Within HSE06, CsNa2TaSe3S (Cm) is found to have a theoretical minimum direct energy gap of 2.970 eV.

AgCd (Pm-3m) (+0.75% biaxial strain in the (001) plane) was studied in WC, where its volume per atom equals 18 Å³ per atom. Experiment gives unstrained AgCd (Pm-3m) a volume of 18.46 Å³/atom (diffraction).

Within LDA, C16H11IO (P1) (remark: doubtful: it includes the strain energy of another functional's geometry) is found to have a ΔE_f of 0.0 eV/atom.

Within MACE-MPA-0 (machine-learned potential), Cr2NbVO8 (P2/m) is found to have a minimum optical phonon frequency ω_min at the Γ point (imaginary modes negative) of -186.7 cm-1.

Sr2Zn3Al (P-6m2) (biaxial ε_∥ = +1%, (11-20) plane) was studied in PBEsol, where its volume per atom equals 25 Å³ per atom.

Mg2Mn4Se4TeS (Cm) was studied in M06-SX, where its theoretical energy gap equals 2.3 eV.

Within PET-OMat-S (machine-learned potential), InGa3N4 (Pmm2) is found to have a Debye temperature derived from elastic moduli of 536.4 K.

Within SCAN, perovskite thallium manganese trifluoride is found to have a theoretical energy gap of 2.5 eV.